Computed values

At the DFT (PBEsol) level, hcp Re (space group P63/mmc) shows an elastic stiffness c13 of 244.1 GPa, an elastic stiffness c33 of 714.1 GPa, an elastic stiffness c44 of 171.3 GPa, a ν_VRH of 0.301, a polycrystalline longitudinal elastic wave velocity v_l of 5.523 km s⁻¹ and a transverse wave speed c_T in a polycrystalline solid of 2.948 km s⁻¹. When it is measured, the C13 is 205.57 GPa (hcp, single crystal, 298 K, adiabatic), the C33 is 683.5 GPa (hexagonal, single crystal, 298 K), the C44 is 162.5 GPa (single crystal, 298 K), the Poisson's ratio is 0.26 (hexagonal, polycrystal, derived from measured elastic moduli), the longitudinal speed of sound is 5.3 km/s and the transverse speed of sound is 2930 m/s (hcp).

At the MEAM (force field) level, hexagonal close-packed yttrium (+0.5% isotropic strain within the (0001) plane) (remark: without LO-TO splitting) shows a highest-frequency Γ mode without LO–TO splitting of 138 cm⁻¹.

According to DFT (PBEsol), InAl2P2As (space group I-4m2) (+1.5% isotropic strain within the (001) plane) (remark: without LO-TO splitting) has a highest-frequency Γ mode without LO–TO splitting of 406 cm⁻¹.

At the MACE-MPA-0 (machine-learned potential) level, NbCo2Al (space group P4/mmm) shows a bulk modulus B of 202 GPa.

According to DFT (PBEsol), RhPtIr2 (space group P4/mmm) has a volume per atom of 14.5 Å3/atom.

According to MACE-MPA-0 (machine-learned potential), HfC2 (space group P6/mmm) has a volume per atom of 9.2 Å3/atom.

At the PET-OMat-S (machine-learned potential) level, Ti2Cd (space group I4/mmm) shows a volume per atom of 18.5 Å3/atom. As measured, it has a volume of 18.36 Å³/atom (diffraction).

According to DFT-LDA, NaAu2 (space group Fd-3m) has a mean density of states in a window of roughly ±0.2 eV centred on E_F of 0.228 states/eV per atom.

According to DFT-LDA, ScNi (space group Pm-3m) has a volume per atom of 14.6 Å3/atom. In the lab, ScNi (Pm-3m) shows a volume of 15.94 Å³/atom (diffraction).

At the PW91 level, L12 scandium trialuminide shows a ν_VRH of 0.192, a polycrystalline longitudinal elastic wave velocity v_l of 7.576 km s⁻¹, a transverse wave speed c_T in a polycrystalline solid of 4.676 km s⁻¹ and a Debye temperature from elastic wave velocities of 593.4 K. Experimentally, it has a Poisson's ratio of 0.22 (L1_2, 298 K).

At the DFT (PBE) level, B2 PdCu (space group Pm-3m) (remark: doubtful) shows a mean density of states in a window of roughly ±0.2 eV centred on E_F of 0.678 states/eV per atom.

At the MACE-MPA-0 (machine-learned potential) level, Ti2CuAl (space group I4/mmm) shows a bulk modulus B of 107 GPa.